## Hf2VC2N [Imm2]
r2SCAN meta-GGA results
density: 11.03 g/cc
⟨dNN⟩: 2.189 Å
cell parameter a: 3.180 Å
b-axis length: 4.439 Å
c-axis length: 9.508 Å
average distance from the V site to its 6 nearest neighbors: 2.216 Å

## BaRh3Sn2 [P6/mmm], -3% biaxial strain parallel to (11-20)
DFT (PBEsol) results
mean in-plane normal stress in the tension-positive convention: -8.225 GPa

## V2FeIr3 [Cmmm]
PBEsol+DMFT results
theoretical band gap Eg: 0.00 eV

## C2CuN2Se2 [C2/m], at 0.5 GPa
r²SCAN+D3(BJ) results
electronic density of states near the Fermi level (within about 0.2 eV): 0.233 states/eV per atom
spin polarization around the Fermi energy: -13.44 %
largest single-site spin moment (m_max): 0.231 Bohr magnetons

## MnCoZn6 [Fm-3m]
DFT (PBEsol) results
mean atomic volume: 12.7 Å³/atom

## BiTeF [P3m1]
rev-vdW-DF2 results
remark: doubtful: two programs disagree under rev-vdW-DF2
electron band mass: 0.22 m₀

## In6P4AsSb [P3m1], -1% biaxial strain parallel to (0001)
GFN1-xTB (tight binding) results
energy relative to the unstrained structure: 1.789 meV atom⁻¹
mean in-plane normal stress in the tension-positive convention: -0.994 GPa

## Fe2CrCSn [P4/mmm]
PBEsol+DMFT results
largest screened d-shell local moment in the paramagnetic phase: 0.962 Bohr magnetons
largest instantaneous d-shell moment m_inst: 2.107 Bohr magnetons
quasiparticle mass renormalization: 2.444

## Nb2CoAl3 [R-3m]
MACE-MPA-0 (machine-learned potential) results
remark: without LO-TO splitting
maximum zone-center phonon frequency (no LO-TO splitting): 457 cm⁻¹

## LuNbSe4 [C2/c], +0.5% biaxial strain parallel to (001)
r2SCAN meta-GGA results
energy relative to the unstrained structure: 0.244 meV atom⁻¹
mean in-plane normal stress in the tension-positive convention: 0.438 GPa

## Ca2PtZn2 [Immm]
DFT (PBEsol) results
electronic density of states near the Fermi level (within about 0.2 eV): 0.588 states/eV per atom

## InGaCdO4 [R3m], cell parameters taken from InGaZnO4
DFT (PBEsol) results
remark: doubtful
mean electronic dielectric constant ε∞: 4.729
direction-averaged n(0): 2.175

## NaLa2TlSe3S [Pm]
r2SCAN meta-GGA results
mean atomic volume: 30.1 Å³/atom

## UAu2Sn [R-3m], uniaxial strain ε = +0.75% along [1-100]
DFT (PBEsol) results
theoretical band gap Eg: 0.00 eV

## AgInS2 [Ama2]
PET-OMAD-S (machine-learned potential) results
mean atomic volume: 24.0 Å³/atom
observed: AgInS2 (R-3m): volume 19.76 Å³/atom (diffraction)

## Pb2TiSnO6 [P4/mmm]
DFT (PBEsol) results
directionally averaged hole effective mass (harmonic mean): 0.469 m₀